Calculations on gallium(II) oxide (GaO) (Imm2) with DFT (r2SCAN) yield a volume of 15.3 A^3/atom.
Experiment gives PbI2 (P-3m1) a volume of 41.79 Å³/atom (diffraction). With DFT-LDA, we obtain for PbI2 (P-3m1) a volume of 39.1 A^3/atom.
Calculations on the lithium vanadium phosphide LiVP (P4/nmm) with DFT (PBEsol) yield a volume of 14.1 A^3/atom.
With DFT (r2SCAN), we obtain for the lithium molybdenum palladium silicide Li<sub>4</sub>MoPdSi<sub>2</sub> (R3m) a volume of 13.8 A^3/atom.
Calculations on Na<sub>2</sub>Sr(CO<sub>3</sub>)<sub>2</sub> (P1) with DFT (r2SCAN) yield a volume of 13.1 A^3/atom.
Calculations on the technetium antimonide TcSb (P6<sub>3</sub>/mmc) with DFT (r2SCAN) yield a volume of 20.0 A^3/atom.
Calculations on the nickel gallium carbide Ni<sub>6</sub>Ga<sub>2</sub>C (Fm-3m) with DFT (r2SCAN) yield a volume of 10.6 A^3/atom.
In the lab, RbAuO2 (Cmcm) shows a volume of 20.89 Å³/atom (diffraction). With r²SCANh, we obtain for the rubidium gold oxide RbAuO<sub>2</sub> (Cmcm) a volume of 21.5 A^3/atom.
Calculations on RbBiS2 (P21/c) with r²SCAN+rVV10 yield a volume of 28.7 A^3/atom.
With r²SCAN+rVV10, we obtain for Cs<sub>3</sub>In<sub>4</sub>Bi<sub>4</sub> intermetallic (I4/mmm) a volume of 39.9 A^3/atom.
Experimentally, CaSn3 (Pm-3m) has a volume of 26.49 Å³/atom (diffraction). With DFT (PBE), we obtain for CaSn<sub>3</sub> intermetallic (Pm-3m) a volume of 27.2 A^3/atom.
Experimentally, CaTl3 (Pm-3m) has a volume of 27.54 Å³/atom (diffraction). Calculations on CaTl<sub>3</sub> intermetallic (Pm-3m) with r²SCAN+rVV10 yield a volume of 27.3 A^3/atom.